First-principles data

[DFT (PBEsol)] cubic Cl6KRbTi in F-43m, uniaxially strained by +1% along [001]: mean atomic volume = 26 Å3/atom
[DFT (PBE)] fcc iridium, biaxial ε_∥ = +1.5%, (111) plane: mean atomic volume = 15 Å3/atom; vs experimental value: unstrained Ir (Fm-3m): volume = 14.15 Å³/atom (diffraction)
[DFT (PBEsol)] orthorhombic Al9Ta2V in Fmmm: mean atomic volume = 15 Å3/atom
[LAK] monoclinic GeO8Ti3 in P2: mean atomic volume = 10 Å3/atom
[DFT (r2SCAN)] tetragonal GaInN2 in P-4m2, external pressure of 1.5 GPa: mean atomic volume = 13 Å3/atom
[DFT (PBEsol)] hexagonal CdTe (cadmium telluride) in P6_3/mmc: mean atomic volume = 27 Å3/atom; vs experimental value: CdTe (F-43m): volume = 34.01 Å³/atom (diffraction)
[MACE-MPA-0+D3(BJ) (machine-learned potential)] tetragonal NbO6Pb2Sc in P4/mmm: mean atomic volume = 14 Å3/atom
[PET-OMat-S (machine-learned potential)] monoclinic zirconia, biaxial ε_∥ = -2.25%, (010) plane: mean atomic volume = 12 Å3/atom; vs experimental value: unstrained ZrO2 (P21/c): volume = 11.88 Å³/atom (diffraction)